Formula  Space group  System  experiment  Method  Result
hexagonal AgAl5  P-62m  -  -  PBEsol  lowest optical phonon at the zone centre (negative if imaginary) 86.06 cm⁻¹
hexagonal YCu2Ga3  P6/mmm  -  -  PBEsol  lowest optical phonon at the zone centre (negative if imaginary) 45.16 cm⁻¹; resistivity from phonons at 300 K (in the basal plane) 18.45 μΩ cm; resistivity from phonons at 300 K (along c) 16.62 μΩ cm; electron-phonon coupling constant λ 0.385; electrons' mean free path at 300 K 9.297 nm
tetragonal TiCoAl5  P4/mmm  -  -  PBEsol  lowest optical phonon at the zone centre (negative if imaginary) 194.2 cm⁻¹; resistivity from phonons at 300 K (in the basal plane) 10.68 μΩ cm; resistivity from phonons at 300 K (along c) 15.50 μΩ cm; electron-phonon coupling constant λ 0.220; electrons' mean free path at 300 K 12.87 nm
GaHCl  I4/mmm  -  -  r2SCAN  lowest optical phonon at the zone centre (negative if imaginary) 24.89 cm⁻¹; mean electronic relative permittivity 3.322; long-wavelength refractive index (mean over directions) 1.823; birefringence (extraordinary less ordinary index) -0.300
Mg3ZnO4  Cmmm  at 6 GPa  -  PBEsol  lowest optical phonon at the zone centre (negative if imaginary) 165.6 cm⁻¹; mean lattice thermal conductivity at 300 K 24.45 W/(m K); mean lattice thermal conductivity at 300 K with a single isotope of each element 25.69 W/(m K)
cubic Sr3GeO  Pm-3m  in the Ca3GeO lattice  -  PBEsol  lowest optical phonon at the zone centre (negative if imaginary) 58.10 cm⁻¹
trigonal Cd3Se2Te  P3m1  -  -  PBEsol  lowest optical phonon at the zone centre (negative if imaginary) 28.00 cm⁻¹; mean lattice thermal conductivity at 300 K 4.798 W/(m K); lattice thermal conductivity across the c axis at 300 K 4.839 W/(m K); lattice thermal conductivity along the c axis at 300 K 4.717 W/(m K); mean lattice thermal conductivity at 300 K with a single isotope of each element 4.868 W/(m K)
orthorhombic B5N3PAs  Imm2  -  -  PET-OMat-S (machine-learned potential)  lowest optical phonon at the zone centre (negative if imaginary) 160.4 cm⁻¹; mean lattice thermal conductivity at 300 K 60.82 W/(m K); mean lattice thermal conductivity at 300 K with a single isotope of each element 63.50 W/(m K)
cubic KSrHgBi  F-43m  -  -  r2SCAN  lowest optical phonon at the zone centre (negative if imaginary) 40.52 cm⁻¹
β-MoB2  R-3m  -  -  r2SCAN  lowest optical phonon at the zone centre (negative if imaginary) 192.7 cm⁻¹
Sr2Y2O5  C2/m  -  -  HSE06  lowest optical phonon at the zone centre (negative if imaginary) 104.8 cm⁻¹
cubic Cu3In  Pm-3m  in the Ag3In lattice  -  LDA  lowest optical phonon at the zone centre (negative if imaginary) -47.18 cm⁻¹
monoclinic Cu4Cd2SiGeS8  Pm  -  -  SevenNet-l3i5 (machine-learned potential)  lowest optical phonon at the zone centre (negative if imaginary) 47.78 cm⁻¹
rhombohedral Hg2Zn3S5  R3m  uniaxial strain ∥ [11-20]: -1%  -  SevenNet-l3i5 (machine-learned potential)  lowest optical phonon at the zone centre (negative if imaginary) 24.36 cm⁻¹
monoclinic BaPd2Sn2  C2/m  uniaxial strain ∥ [100]: +0.8%  -  MACE-MPA-0 (machine-learned potential)  lowest optical phonon at the zone centre (negative if imaginary) 57.31 cm⁻¹
tetragonal AgHg2AlS4  I-42m  -  -  r2SCAN  lowest optical phonon at the zone centre (negative if imaginary) 25.30 cm⁻¹
rhombohedral SrSnO3  R-3c  -  -  PBEsol  lowest optical phonon at the zone centre (negative if imaginary) -32.61 cm⁻¹
hexagonal Ti  P6/mmm  uniaxial strain ∥ [1-100]: +2.4%  -  HSE06  lowest optical phonon at the zone centre (negative if imaginary) 50.31 cm⁻¹
monoclinic RbKAgAs  P21/m  -  -  r2SCAN  lowest optical phonon at the zone centre (negative if imaginary) 56.47 cm⁻¹; mean electronic relative permittivity 6.042; long-wavelength refractive index (mean over directions) 2.458
tetragonal TiTa2Cr  P4/mmm  -  -  HSE06  lowest optical phonon at the zone centre (negative if imaginary) 72.30 cm⁻¹
monoclinic Sn2SiGe5  Cm  -  -  vdW-DF2  lowest optical phonon at the zone centre (negative if imaginary) 44.64 cm⁻¹
trigonal VMoP2  P-3m1  -  -  PBEsol  lowest optical phonon at the zone centre (negative if imaginary) 228.0 cm⁻¹; resistivity from phonons at 300 K (in the basal plane) 25.19 μΩ cm; resistivity from phonons at 300 K (along c) 12.76 μΩ cm; electron-phonon coupling constant λ 0.279; electrons' mean free path at 300 K 7.663 nm
rhombohedral AlGaN2  R3m  (0001) biaxial strain, ε = -0.8%  Al0.5Ga0.5N (alloy, P63mc): electronic permittivity 4.4 (film, in the basal plane, infrared ellipsometry)  r2SCAN  lowest optical phonon at the zone centre (negative if imaginary) 117.0 cm⁻¹; mean electronic relative permittivity 4.768; long-wavelength refractive index (mean over directions) 2.184; birefringence (extraordinary less ordinary index) 0.006
tetragonal FeCu2Ga4  I4/mmm  (100) biaxial strain, ε = -2%  -  MACE-MPA-0 (machine-learned potential)  lowest optical phonon at the zone centre (negative if imaginary) 18.97 cm⁻¹